Calculated properties

Task: estimate the r²SCAN result for chalcopyrite silver indium disulfide.
Answer: ρ 4.84 g cm⁻³, formation energy with respect to competing phases -31 meV atom⁻¹ and cohesive energy (E$_{coh}$) 3.37 eV atom⁻¹
Experimentally, AgInS2 (I-42d) has a density of 5 g/cm³ (chalcopyrite, X-ray).

Task: estimate the HSE result for Zr$_{3}$Li$_{4}$O$_{8}$ (#12).
Answer: computed minimum direct energy gap 4.89 eV and computed band gap with SOC 4.66 eV

Q: What does r2SCAN+rVV10 give for BeB$_{2}$C$_{2}$ (#59)?
A: The formation enthalpy is -0.15 eV atom⁻¹.

Q: What does r2SCAN+U give for manganese(II) selenite (#14)?
A: The maximum local magnetic moment is 4.20 μB, the volume magnetization μ$_{0M}$ is 0.00 T and the energy gain of the FM state over the most stable alternative spin configuration is -7 meV per magnetic atom.
Experimentally, MnSeO3 (perovskite, Pnma) has an ordered moment of 4.64 μB (for Mn, 2.6 K, neutron powder diffraction).

Q: What does r²SCAN give for beta-disilver telluride (#14)?
A: The formation enthalpy is -0.09 eV atom⁻¹.
Measurements on it find a formation enthalpy of -37.3 kJ/mol.

Q: What does HSE give for PdK$_{2}$Se$_{2}$ (#71)?
A: The computed E$_{g}$ is 1.66 eV.

Task: estimate the r²SCAN result for Be$_{2}$GeSiN$_{4}$ (#82).
Answer: shear modulus μ 170 GPa and tensile modulus 407 GPa

Task: estimate the PBE0 result for AuHf8Zr7O32 (P1).
Answer: ρ 8.55 g cm⁻³ and formation energy with respect to competing phases 67 meV atom⁻¹

Task: estimate the r2SCAN with spin-orbit coupling, ΔSCF result for dimagnesium silicate (#36).
Answer: Stokes shift energy of trivalent antimony 1.22 eV

Q: What does r2SCAN+rVV10 give for the (10$\bar{1}$) face of InCoHf$_{2}$ (#12) (non-spin-polarized)?
A: The γ$_{surf}$ is 1.97 J m⁻².

Q: What does r2SCAN+rVV10 give for orthorhombic holmium ferrite?
A: The ρ is 8.12 g cm⁻³ and the formation energy with respect to competing phases is -18 meV atom⁻¹.
In the lab, it shows a density of 7.956 g/cm³ (single crystal, X-ray density, X-ray diffraction).

Q: What does r²SCAN give for TiSc$_{2}$N$_{3}$ (#71)?
A: The Wulff shape elongation is 1, the degree of flatness of the equilibrium particle shape is 1.006, the average surface energy γ$_{avg}$ of the Wulff particle is 1.38 J m⁻², the energy of formation of a 5 nm nanocrystal is -1.957 eV atom⁻¹ and the degree of sphericity of the equilibrium crystal habit is 0.81.

Q: What does r²SCAN give for monoclinic AlNbO4 (C2/m)?
A: The electron polaron level depth (E$_{CBM}$ − ε$_{pol}$) is 1.19 eV, the energy gain on self-trapping of an excess electron is 0.38 eV and the depth of the small electron polaron state localised on niobium is 1.19 eV.

Task: estimate the GGA-PBEsol result for C14 Mg$_{2}$Sr (#194).
Answer: average vacancy-set energy 1.09 eV

Q: What does r2SCAN+rVV10 give for Ga$_{2}$Mg$_{2}$Se$_{4}$S (#164)?
A: The ρ is 4.40 g cm⁻³, the formation energy with respect to competing phases is 21 meV atom⁻¹ and the cohesive energy (E$_{coh}$) is 3.70 eV atom⁻¹.

Q: What does optB86b-vdW give for SiAsS (Pnna)?
A: The formation enthalpy is -0.37 eV atom⁻¹.